## fcc In
rSCAN results
calculated electronic band gap: 0.00 eV
experimental value: In (I4/mmm): band gap 0 eV (a metal, no gap)

## cubic Se1 Sn1 (Fm-3m, #225), fixed CdSe cell
r²SCAN results
bulk modulus: 101 GPa
experimental value: unstrained Se1 Sn1 (alpha-Se1 Sn1, GeS type, orthorhombic Pnma): bulk modulus 31.1 GPa (synchrotron powder XRD in DAC)

## trigonal Cd5 Te6 Zn1 (P31m, #157), under biaxial strain of +2% in the (0001) plane
WC results
ΔE vs. the undeformed cell: 6.158 meV/atom
average in-plane stress (tensile positive): 1.467 GPa

## tetragonal Co2 Ir1 (I4/mcm, #140)
r²SCAN results
net spin moment: 1.56 Bohr magnetons per atom

## MoSe2, sheet, +2.25% biaxial strain in its plane
HSE06@PBE results
electron affinity: 3.89 eV

## tetragonal Au1 In1 Pd1 Zr1 (P4mm, #99), fixed ZrNiAuIn cell
GGA-PBEsol results
density of states within about 0.2 eV of the Fermi energy: 0.550 states/eV per atom
mean magnitude of the group velocity on the Fermi surface: 4.512 10⁵ m/s

## tetragonal Cu1 Na1 O1 (I4/mmm, #139), +2% biaxial (001) strain at constant perpendicular cell length
LDA results
directional harmonic mean hole mass ⟨1/m_h*⟩⁻¹: 3.295 m_e
ΔE vs. the undeformed cell: 5.641 meV/atom
average in-plane stress (tensile positive): 3.005 GPa

## wurtzite CdS (P63mc, #186)
GGA-PBEsol results
average volume per atom: 24.7 Å³ per atom
experimental value: volume 25.12 Å³/atom (diffraction)